1. beta-Mn2V2O7 in C2/m, No. 12, (100) in-plane biaxial strain of +3%: r2SCAN meta-GGA (remark: doubtful) a-axis lattice constant 6.220 Å, longest Mn bond length in the first coordination shell 2.194 Å, ε_zz (z normal to the (100) plane) -2.958 %; vs experiment: Mn2V2O7 (beta, monoclinic, C2/m): a = 6.713, b = 8.725, c = 4.969 Å (diffraction, on the paper's own axes)